Calculated properties

nickel rhodium phosphide (Ni2RhP) (Cmcm, #63) by r2SCAN meta-GGA -> density ρ 9.06 g/cm3, energy relative to competing phases 50 meV/atom, energy of cohesion 5.00 eV/atom, N(EF) 0.65 per eV per atom
intermetallic CoPt2Zn (P4/mmm, #123) by r2SCAN meta-GGA -> shear modulus 73 GPa, modulus of elasticity 195 GPa
intermetallic TaCo (Pm-3m, #221) by r²SCAN, from the Fermi surface -> average plasma frequency 3.66 eV
calcium titanium oxide (CaTi2O5) (P1, #1) by HSE06 hybrid DFT -> calculated band gap 3.32 eV
intermetallic CoSn3 (Cmmm, #65) by r2SCAN meta-GGA -> shear modulus 17 GPa, modulus of elasticity 47 GPa; vs measured: CoSn3 (phase not stated): Young's modulus = 98 GPa
CuPN2 (I-42d, #122) by HSE06 hybrid DFT -> calculated band gap 3.29 eV
intermetallic K3Cu2Au11 (C2/m, #12) by r2SCAN meta-GGA -> shear modulus 29 GPa, modulus of elasticity 78 GPa
lanthanum osmium silicide (LaOs2Si) (Cmcm, #63) by r²SCAN+rVV10 -> volume per atom 19.2 Å³/atom
MoTeSe (P21/c) by rev-vdW-DF2 -> ΔHf -0.44 eV/atom
lead hafnium titanium oxide (Pb4HfTi3O16) (P2/c, #13) by r²SCAN+rVV10 -> shear modulus 65 GPa, modulus of elasticity 172 GPa
LiMg30IrV16O72 (P3) by r2SCAN meta-GGA -> net magnetization 0.00 μ_B/atom
Y2AgPO2 (P6_3/mmc, #194) by r2SCAN meta-GGA -> density ρ 5.76 g/cm3, energy relative to competing phases 200 meV/atom, energy of cohesion 5.73 eV/atom, N(EF) 0.02 per eV per atom
GeSi2 (Pbam, #55) by r²SCAN+rVV10 -> net magnetization 0.00 μ_B/atom
intermetallic MgAu2 (I4/mmm, #139), (112) surface by r2SCAN meta-GGA -> surface energy 0.95 J/m²
KAgMgSnO4 (P21/c), Pd on Ag's site by the study of a defect (r²SCAN+rVV10, along one configuration coordinate) -> room-temperature linewidth of the acceptor emission band 0.37 eV, Huang–Rhys parameter S of the defect center 4.0
Na2ZnSiSe4 (P4/nbm, #125) by r²SCAN+rVV10 -> volume per atom 22.2 Å³/atom
intermetallic FeNi2 (Pmma, #51) by r2SCAN meta-GGA -> net magnetization 1.47 μ_B/atom; vs measured: FeNi2 (alloy, Fm-3m): saturation moment per atom = 1.444 μB (2 K, SQUID)
half-Heusler ThPtSn by r²SCAN+rVV10 -> calculated band gap 0.87 eV
MgGeO3 ilmenite, Si replacing Ge (Si_Ge) by the study of a defect (r²SCAN, against HSE06's band edges, with one trapped carrier's self-interaction removed) -> E_form (mid-gap Fermi level, growth conditions favoring the defect) 0.70 eV
SiO2 (Cmc21) by r2SCAN meta-GGA -> volume per atom 17.1 Å³/atom; vs measured: volume = 16.90 Å³/atom (150 K, diffraction)
neodymium bismuth telluride (Nd4Bi3Te) (I4/mmm, #139) by r²SCAN+rVV10 -> bulk modulus B 59 GPa
CaInGe2Te4 (R-3m, #166) by r2SCAN meta-GGA -> density ρ 5.76 g/cm3, energy of cohesion 3.18 eV/atom, N(EF) 0.366 per eV per atom
BaThCuZnSi2 (P21/m) by r2SCAN meta-GGA -> volume per atom 23.2 Å³/atom
intermetallic TaNb2Re3 (P-3m1, #164), (10-10) surface by r2SCAN meta-GGA -> surface energy 3.42 J/m²
Cs2AuN3 (P4/mbm) by r²SCAN+rVV10 -> bulk modulus B 18 GPa
yttrium uranium nitride (Y2UN3) (Immm, #71) by r2SCAN meta-GGA -> volume per atom 14.7 Å³/atom
SiC (P6cc, #184) by HSE06 hybrid DFT -> ΔHf -0.02 eV/atom; vs measured: SiC (β, cubic, F-43m): formation enthalpy = -65.3 kJ/mol (298 K)
silver mercury palladium fluoride (Ag2Hg2PdF18) (P-3, #147), (0001) surface by r²SCAN+rVV10 -> depth of the valence band maximum below the vacuum level in semilocal DFT 10.57 eV, EA (semi-local DFT) 9.09 eV
perovskite CdSnO3 by the study of doping limits (r²SCAN, against HSE06's band edges) -> p-type doping limit above the VBM 1.67 eV, upper limit of the Fermi level under n-type doping, measured down from the CBM -1.39 eV
ZnInSbO5 (Cmc2_1, #36) by r2SCAN meta-GGA -> ΔHf -1.63 eV/atom
Cs2SrTaO3F3 (R3m, #160) by r2SCAN meta-GGA -> shear modulus 35 GPa, modulus of elasticity 90 GPa
cobalt thorium nitride (Co2Th3N5) (Immm, #71), (001) surface by r2SCAN meta-GGA (remark: on (001), next to N and Th) -> r2SCAN H2(g) dissociative chemisorption barrier 0.23 eV, r2SCAN H2* dissociation barrier 0.31 eV, r2SCAN saddle-point energy for H2 dissociation 0.23 eV, r2SCAN dissociative adsorption energy of H2 (adjacent fragments) -0.12 eV